Calculated properties

## CuF4MgRb (P4/mmm)
PBEsol results
cell volume per atom: 16 Å³ per atom

## AsBaLi (P-6m2)
PBE results
cell volume per atom: 27 Å³ per atom

## L12 Cu3Pt
PBE results
cell volume per atom: 13 Å³ per atom

## WVS2Se2 (P3m1)
rev-vdW-DF2 results
cell volume per atom: 19 Å³ per atom

## KCaZrBiO6 (F-43m)
PBEsol results
cell volume per atom: 14 Å³ per atom

## AlLa2LuO6 (C2/m), [001] axis strained uniaxially by -0.8%
PBE+D3 results
cell volume per atom: 13 Å³ per atom

## AsSe3Tl3 (R3m)
SevenNet-l3i5 (machine-learned potential) results
cell volume per atom: 32 Å³ per atom
lab value: volume 28.50 Å³/atom (diffraction)

## In2NP (R3m)
PBEsol results
cell volume per atom: 20 Å³ per atom

## CaMn2Sb2 (P-3m1), -0.8% biaxial strain parallel to (0001)
PET-OMat-S (machine-learned potential) results
cell volume per atom: 26 Å³ per atom

## WO3 (P4/nmm)
r2SCAN+rVV10 results
cell volume per atom: 14 Å³ per atom
lab value: volume 13.83 Å³/atom (diffraction)

## AlBi2FeO6 (R3), +1.6% biaxial strain parallel to (11-20)
PBE results
cell volume per atom: 13 Å³ per atom

## O9Sr3Ti2Zr (P4/mmm), at a pressure of 2 GPa
PET-MAD-S 1.6 (machine-learned potential) results
cell volume per atom: 13 Å³ per atom